Simulation summary

| Formula | Symmetry | Method | Result | experiment |
|---|---|---|---|---|
| monoclinic scandium gallium aluminum nitride (ScGa4AlN6) | No. 8 | DFT (PBE) | shear modulus (Hill average) 85.36 GPa; Young's modulus (Hill average) 219.0 GPa; Poisson's ratio (Hill average) 0.283; longitudinal speed of sound in a polycrystal 7.498 km/s; transverse speed of sound in a polycrystal 4.128 km/s | - |
| LuNbO4 | P21 | MACE-MPA-0 (machine-learned potential) | shear modulus (Hill average) 79.92 GPa; Young's modulus (Hill average) 208.8 GPa; Poisson's ratio (Hill average) 0.306; longitudinal speed of sound in a polycrystal 6.115 km/s; transverse speed of sound in a polycrystal 3.232 km/s; elastic Debye temperature 469.8 K | - |
| trigonal ordered AlAs0.5Sb0.5 | No. 156 | PET-OMAD-S+D3(BJ) (machine-learned potential) | shear modulus (Hill average) 29.28 GPa; Young's modulus (Hill average) 75.92 GPa; elastic constant C11 101.5 GPa; elastic constant C12 45.02 GPa; elastic constant C13 36.01 GPa; elastic constant C33 123.3 GPa | - |
| trigonal InBSbAs | No. 156 | PET-OMat-S (machine-learned potential) | shear modulus (Hill average) 32.09 GPa; Young's modulus (Hill average) 81.80 GPa; elastic constant C11 97.79 GPa; elastic constant C12 37.43 GPa; elastic constant C13 32.27 GPa; elastic constant C33 152.3 GPa | - |
| tetragonal scandium lead vanadium oxide (ScPb2VO6) | No. 123 | PET-OMat-S (machine-learned potential) | shear modulus (Hill average) 51.29 GPa; Young's modulus (Hill average) 137.5 GPa; elastic constant C11 248.5 GPa; elastic constant C12 88.43 GPa; elastic constant C13 88.97 GPa; elastic constant C33 264.2 GPa | - |
| tetragonal barium hafnium lead oxide (Ba2HfPbO6) | No. 123 | MACE-MPA-0 (machine-learned potential) | shear modulus (Hill average) 71.14 GPa; Young's modulus (Hill average) 179.8 GPa | - |
| magnesium monoxide | - | PBE+D3 | shear modulus (Hill average) 128.5 GPa; Young's modulus (Hill average) 304.0 GPa; elastic constant C11 302.2 GPa; elastic constant C12 88.68 GPa; elastic constant C44 145.4 GPa | shear modulus 128 GPa, Young's modulus 310 GPa (NaCl type, polycrystal), C11 294 GPa (periclase, single crystal, 298 K), C12 95.3 GPa (periclase, single crystal, 298 K), C44 151.4 GPa (NaCl type, single crystal) |
| tetragonal TiCs2BrI5 | No. 107 | DFT-LDA | shear modulus (Hill average) 8.24 GPa; Young's modulus (Hill average) 21.34 GPa; elastic constant C11 30.50 GPa; elastic constant C12 7.72 GPa; elastic constant C13 13.91 GPa | - |
| rhombohedral PbCd2GeO6 | No. 146 | PET-OMat-S (machine-learned potential) | shear modulus (Hill average) 60.26 GPa; Young's modulus (Hill average) 156.0 GPa; elastic constant C11 245.9 GPa; elastic constant C12 115.2 GPa; elastic constant C13 71.31 GPa; elastic constant C33 168.3 GPa | - |
| trigonal ordered ZrS1.5Se0.5 | No. 156 | DFT-LDA | shear modulus (Hill average) 29.62 GPa; Young's modulus (Hill average) 72.21 GPa; elastic constant C11 141.3 GPa; elastic constant C12 28.42 GPa; elastic constant C13 11.08 GPa | - |
| rhombohedral scandium titanium bismuth oxide (Sc2TiBiO6) | No. 146 | DFT (PBEsol) | shear modulus (Hill average) 57.46 GPa; Young's modulus (Hill average) 153.1 GPa; elastic constant C11 261.7 GPa; elastic constant C12 145.0 GPa; elastic constant C13 107.8 GPa; elastic constant C33 172.6 GPa | - |
| trigonal copper indium aluminum oxide (Cu2InAlO4) | No. 164 | DFT (PBEsol) | shear modulus (Hill average) 49.76 GPa; Young's modulus (Hill average) 134.7 GPa; elastic constant C11 207.2 GPa; elastic constant C12 90.23 GPa; elastic constant C13 107.0 GPa | - |
| tetragonal Pb3GeS4 | No. 123 | DFT-LDA | shear modulus (Hill average) 37.97 GPa; Young's modulus (Hill average) 95.76 GPa; elastic constant C11 118.1 GPa; elastic constant C12 71.23 GPa; elastic constant C13 14.83 GPa; elastic constant C33 162.8 GPa | - |
| monoclinic CGeSi10 | No. 8 | PET-OMat-S (machine-learned potential) | shear modulus (Hill average) 56.94 GPa; Young's modulus (Hill average) 141.3 GPa; Poisson's ratio (Hill average) 0.240; Vickers hardness (empirical estimate) 8.598 GPa; longitudinal speed of sound in a polycrystal 7.862 km/s; transverse speed of sound in a polycrystal 4.596 km/s | - |
| orthorhombic ordered Si0.5Ge0.5 | No. 44 | SevenNet-0 (machine-learned potential) | shear modulus (Hill average) 32.79 GPa; Young's modulus (Hill average) 85.03 GPa; Poisson's ratio (Hill average) 0.297; Vickers hardness (empirical estimate) 4.951 GPa; longitudinal speed of sound in a polycrystal 5.443 km/s; transverse speed of sound in a polycrystal 2.927 km/s | - |
| B2 TiCo | No. 221 | PET-OMat-S (machine-learned potential) | shear modulus (Hill average) 62.05 GPa; Young's modulus (Hill average) 163.1 GPa; elastic constant C11 221.3 GPa; elastic constant C12 108.4 GPa; elastic constant C44 66.10 GPa | shear modulus 54 GPa, Young's modulus 143 GPa, C11 203 GPa (rectangular parallelepiped resonance), C12 129 GPa (rectangular parallelepiped resonance), C44 68 GPa (rectangular parallelepiped resonance) |